Calculated properties

- WMoSe2STe, sheet: PBEsol (remark: doubtful) ionization potential 5.62 eV
- trigonal MnCd$_2$S$_3$ (P3m1, #156), indium at the cadmium position (site 2 of 2), dopant: In, 25%: PBE (remark: not the ground state; doubtful: the moment doesn't fit the electron count, so bands are partly filled on this k-mesh) net spin moment of the cell 9.286 μB, largest spin moment on one atom 4.139 μB
- SrCaGe (Pnma), (001) surface, 9.2 Å film: PBEsol+D3(BJ) calculated band gap 0.37 eV
- monoclinic Ni$_3$Te$_2$ (P2$_1$/m, #11), (010)-oriented surface, 3.7 Å thick film: r²SCAN work function 4.76 eV
- monoclinic WZrHf$_2$C$_4$ (C2/m, #12), (010)-oriented surface, 6.4 Å thick film: PBEsol work function 3.70 eV
- tetragonal HgCs$_2$O$_2$ (I4/mmm, #139), neutral vacant oxygen site, in-plane strain: -2% biaxial, plane: (001), cell size: 25 atoms, μ$_i$ = μ$_i$(pure element): MACE-MPA-0 (machine-learned potential) defect formation energy 2.48 eV
- rhombohedral ordered SnSe$_{0.5}$S$_{1.5}$ (R$\bar{3}$m, #166): PBE density 4.499 g/cm³, mean distance to the nearest neighbour 2.629 Å, lattice constant a 7.615 Å, lattice constant c 18.19 Å, mean distance from S to its 3 nearest neighbours 2.611 Å, mean distance from Se to its 3 nearest neighbours 2.729 Å
- rhombohedral InBP$_2$ (R3m, #160), (11$\bar{2}$0)-oriented surface, 3.7 Å thick film: MACE-MPA-0 (machine-learned potential) surface energy 0.17 J/m²
- AlSb, (110)-oriented surface, 19.6 Å thick film: PET-OMat-S (machine-learned potential) surface energy 0.54 J/m²
- zinc-blende ZnS, (110)-oriented surface, 9.5 Å thick film: PBEsol electron affinity 3.63 eV [experimental value: electron affinity = 3.8 eV ((110) face, photoemission ionisation energy minus band gap)]
- trigonal ordered WS$_{0.5}$Se$_{1.5}$ (P3m1, #156), neutral tungsten-on-selenium antisite (site 1 of 3), supercell of 24 atoms: r²SCAN+rVV10 largest spin moment on one atom 1.412 μB
- MoCoNiSi6 (I4mm), (100) surface, 3.6 Å film: PBE mean distance to the nearest neighbour 2.321 Å, distance between the film's outermost nuclei 3.163 Å, shortest distance between two atoms 2.235 Å